First-principles data

formula & space group & case & method & computed band gap [eV] & experiment \\
\hline
NiZnC$_{6}$N$_{6}$ & Fm-3m & - & HSE06 & 5.09 & - \\
Sc$_{2}$FeAl$_{4}$Sn$_{2}$ & I4/mmm & - & vdW-DF-cx & 0.00 & - \\
Ag$_{2}$ZnSiS$_{4}$ & Pc & +1.5% uniaxial strain along [001] & B3PW91 & 3.24 & unstrained Ag2ZnSiS4 (Pc): optical gap = 3.28 eV (at an unstated temperature, by diffuse reflectance spectroscopy) \\
La$_{2}$MoO$_{6}$ & I-42m & - & r2SCAN & 3.92 & band gap = 3.65 eV (powder, absorption edge from reflection spectrum) \\
LiAg$_{2}$PCl$_{6}$ & R3 & -2% biaxial strain in the (0001) plane & PBEsol+D3 & 2.90 & - \\
Cr$_{2}$B$_{3}$ & Cmcm & -1% uniaxial strain along [010] & PBEsol & 0.00 & - \\
ordered CuSbSe$_{0.75}$S$_{0.25}$Te & Pm & -1% biaxial strain in the (001) plane & HSE06+D3(BJ) & 0.87 & - \\
ordered Hg$_{0.75}$Zn$_{0.25}$Se$_{0.75}$Te$_{0.25}$ & Pmm2 & - & MN12-SX & 0.17 & - \\